Calculated properties

trigonal ZrTeSe (space group P3m1) was studied in optB88-vdW, where its E_f equals -1.20 eV atom⁻¹. Within SevenNet-0 (machine-learned potential), MnAg (space group Pm-3m) (remark: not the ground state) is found to have an E_f of 0.24 eV atom⁻¹. Within PBEsol, orthorhombic MnPd2Co2Fe5 (space group Amm2) is found to have a magnetic moment of 1.85 μB per atom. tetragonal AgTh2 (space group I4/mcm) was studied in PBEsol (remark: without LO-TO splitting), where its top zone-centre optical mode equals 163 cm^-1. Within MACE-MPA-0 (machine-learned potential), tetragonal NbTa2K3O9 (space group P4/mmm) (+2% (110) biaxial strain) is found to have a cell volume per atom of 13.5 Å³ per atom. Within rev-vdW-DF2, CaLuNH2 (space group P-6m2) is found to have a cell volume per atom of 20.1 Å³ per atom. CaSc2FeO6 (space group R-3) was studied in PBEsol, where its ρ equals 4.045 g/cm^3, its avg. NN distance rNN equals 1.965 Å, its a-axis lattice constant equals 5.485 Å, its c-axis lattice parameter equals 13.32 Å and its mean distance d_avg of the 6 nearest atoms from the Sc site equals 2.132 Å. Within PBEsol, orthorhombic Nb2AsP (space group Imm2) (under +4.5% shear between [010] and [100]) is found to have an energy relative to the unstrained structure of 19.78 meV/atom and a shearing stress of 8.585 GPa. Within PBEsol, wurtzite MgO (space group P63mc) (on the lattice of ZnO) is found to have a reciprocal of the direction-averaged inverse hole effective mass of 1.043 m0. orthorhombic Al4As3Sb (space group Pmm2) was studied in LDA, where its cell volume per atom equals 23.7 Å³ per atom. As measured, MnSb (P63/mmc) has a saturation moment per atom of 1.75 μB (0 K). MnSb (space group P63/mmc) was studied in revTPSS, where its magnetic moment equals 1.59 μB per atom. In experiments on AlSb (F-43m) at ambient pressure, the volume is 28.86 Å³/atom (diffraction). Within PBEsol, rhombohedral AlSb (space group R-3m) (under 4 GPa) is found to have a cell volume per atom of 21.1 Å³ per atom. Within PBEsol, tetragonal ZnCdO2 (space group P-4m2) is found to have a calculated VBM–CBM gap of 0.00 eV. Within mBJ, ilmenite-type MnSnO3 (space group R-3) is found to have a calculated min. direct gap of 1.860 eV. monoclinic TeSe11 (space group C2) was studied in HSE06@PBE, where its calculated VBM–CBM gap equals 0.86 eV. Within PBE, AuPd3In4 (space group P3m1) is found to have an electronic DOS in a window of about ±0.2 eV centered on the Fermi energy of 0.412 states/eV per atom. tetragonal InPd5As (space group P4/mmm) (-3% (001) biaxial strain) was studied in PBEsol, where its (001) out-of-plane strain equals 3.319 %. cubic ScTe (space group F-43m) was studied in PBEsol, where its electronic DOS in a window of about ±0.2 eV centered on the Fermi energy equals 0.872 states/eV per atom, its Fermi velocity averaged over the Fermi surface equals 3.410 10⁵ m/s and its E − E(NiAs-type) equals 492.9 meV/atom. Within PBEsol, orthorhombic AuPt3 (space group Cmmm) is found to have a cell volume per atom of 15.4 Å³ per atom. In experiments on InTe (Fm-3m), the volume is 29.22 Å³/atom (diffraction). tetragonal InTe (space group I4/mcm) was studied in MACE-MPA-0 (machine-learned potential), where its cell volume per atom equals 33.9 Å³ per atom. As measured, GaN (P63mc) has an electronic permittivity of 5.35 (hexagonal, 298 K) and a refractive index of 2.6 (at 400 nm). wurtzite GaN (space group P63mc) was studied in PBE, where its direction-averaged optical dielectric constant equals 5.637, its mean long-wavelength refractive index equals 2.374 and its birefringence (ne − no) equals 0.038. rhombohedral ZnMg3Se4 (space group R-3m) (under +6.75% shear between [0001] and [1-100]) was studied in PBE, where its energy relative to the unstrained structure equals 12.45 meV/atom and its shearing stress equals 2.823 GPa. tetragonal TaGaBa2O6 (space group P4/mmm) was studied in r2SCAN, where its reciprocal of the direction-averaged inverse hole effective mass equals 1.466 m0. tetragonal HfAl2CaO6 (space group P4/mmm) was studied in r2SCAN, where its calculated VBM–CBM gap equals 2.61 eV. Within PBE, an ultrathin sheet of Bi2Te2S (under an in-plane biaxial strain of +4%) is found to have a conduction-band effective mass of 0.09 m0. Within PBEsol, rhombohedral Ga2InScO6 (space group R3) is found to have a bulk modulus K of 195 GPa. Within mBJ, In2Si2O7 (space group C2/m) (+1% biaxial strain in the (001) plane) is found to have a calculated VBM–CBM gap of 4.99 eV. Within PBE, trigonal GaInCu2O4 (space group P-3m1) (uniaxially strained by -1% along [0001]) (remark: doubtful) is found to have a reciprocal of the direction-averaged inverse hole effective mass of 3.438 m0. Within PBE, tetragonal In5N3As2 (space group I-4m2) is found to have an E_f of 0.14 eV atom⁻¹. Within PET-OMat-S (machine-learned potential), Co4Pt3Pd (space group Pmmm) (at 16 GPa) is found to have a cell volume per atom of 12.3 Å³ per atom. Within GLLB-SC, rhombohedral TiSiC2 (space group R3m) (remark: doubtful) is found to have a reciprocal of the direction-averaged inverse hole effective mass of 1.425 m0. Within vdW-DF-cx, hcp Ni (NM calculation) (remark: doubtful) is found to have an electronic DOS in a window of about ±0.4 eV centered on the Fermi energy of 2.295 states/eV per atom.